DFT results

GeHfO6Si in P2, no. 3 by mBJ => CBM effective mass 1.33 m_0
B2 AlRu in Pm-3m, no. 221, ε_biax = +1.5% in the (111) plane, all other strains zero by DFT (PBEsol) => minimum optical phonon frequency ω_min at the Γ point (imaginary modes negative) 297.8 cm⁻¹
MnO3Zr in R-3, no. 148, -0.8% strain applied along the [1-100] axis by DFT (PBEsol) => a-axis length 5.367 angstrom, c-axis length 14.27 angstrom, D_calc 5.401 g cm⁻³, avg. NN distance rNN 2.049 angstrom, shortest Zr–neighbor distance in the first coordination shell 2.034 angstrom, maximum first-shell bond length around zirconium 2.187 angstrom
S4SnV in P3m1, no. 156, under biaxial strain of -1% in the (0001) plane by PBE+D3(BJ) => mean atomic volume 19.6 Å^3/atom
ordered WSe1.25Te0.75 in P3m1, no. 156, ε = -1.5% along [1-100], all other strain components zero by PBE+D3(BJ) => calculated smallest direct gap 1.074 eV
rock-salt LaAs in Fm-3m, -1% biaxial strain in the (110) plane by PET-MAD-S 1.6 (machine-learned potential) => mean atomic volume 28.7 Å^3/atom [experimental value: unstrained LaAs (Fm-3m): volume = 29.09 Å³/atom (diffraction)]
6H-CsF3Mn by PBE+U => a-axis length 6.327 angstrom, c-axis length 15.36 angstrom [experimental value: a = 6.213, c = 15.074 Å (6-layer polytype, single crystal, single-crystal X-ray diffraction)]
AgGaO4Zn2 in P2/m, no. 10, under an applied pressure of 2 GPa by PBE+D3 => hole conductivity effective mass (directional harmonic mean) 0.674 m_0
TiSiC2 in P3m1, +1% biaxial strain in the (0001) plane by PET-OMat-S (machine-learned potential) => minimum optical phonon frequency ω_min at the Γ point (imaginary modes negative) 195.5 cm⁻¹
ordered Mg0.125Zn0.875S0.75Se0.25 in P3m1, no. 156 by DFT (PBEsol) => mean atomic volume 20.4 Å^3/atom
MoN2Ta in P6_3/mmc, no. 194 by DFT (PBE) => density of states within about 0.2 eV of the Fermi energy 0.278 states/eV per atom
PTa in P-6m2, no. 187, under biaxial strain of -2.25% in the (11-20) plane by r²SCAN+rVV10 => density of states within about 0.2 eV of the Fermi energy 0.144 states/eV per atom